Compound, Symmetry, System, experiment, Method, Result
CaZn2P2, P-3m1, -, -, revPBE+D3, ΔEf -0.72 eV atom⁻¹
Cs2CO3, P21/c, -, volume = 21.21 Å³/atom (diffraction), revPBE, V/N 24.5 Å³/atom
NaI, Fm-3m, -, zone-centre TO phonon = 117 cm⁻¹ (infrared reflectivity oscillator fit), PBE0, zone-center TO phonon frequency 108 cm⁻¹
orpiment (As2S3), -, on the r2SCAN+rVV10 structure, "As2S3 (phase not stated): smallest direct gap = 2.8 eV (single crystal, absorption)", HISS, calculated Eg (direct) 3.31 eV